Simulation summary

We ran HSE06 on monoclinic Ba2CoGe (Cm, #8) (remark: doubtful) and found that its mean atomic volume is 40.0 Å3/atom.
We ran HISS+SOC on monoclinic O6SrW2 (C2/m, #12) (-0.5% (001) biaxial strain) and found that its mean atomic volume is 13.7 Å3/atom.
We ran PBEsol on monoclinic O2Te (C2, #5) (3 GPa) and found that its mean atomic volume is 13.8 Å3/atom. In the lab, O2Te (P41212) at ambient pressure shows a volume of 14.70 Å³/atom (diffraction).
When orthorhombic Ge2HfO8Sn (Cmmm, #65) is calculated with PBEsol, the mean atomic volume is 10.9 Å3/atom.
We ran r2SCAN+SOC on monoclinic C3VW2 (Cm, #8) and found that its mean atomic volume is 10.0 Å3/atom.
When L10 FePt (P4/mmm) (+1% uniaxial strain along [100]) is calculated with r²SCAN, the mean atomic volume is 14.0 Å3/atom. In the lab, unstrained FePt (P4/mmm) shows a volume of 13.70 Å³/atom (diffraction).
When hexagonal AuPt (P-6m2, #187) is calculated with LAK, the mean atomic volume is 21.7 Å3/atom.
We ran MACE-MPA-0 (machine-learned potential) on tetragonal MoSc2Zn (P4/mmm, #123) and found that its mean atomic volume is 18.7 Å3/atom.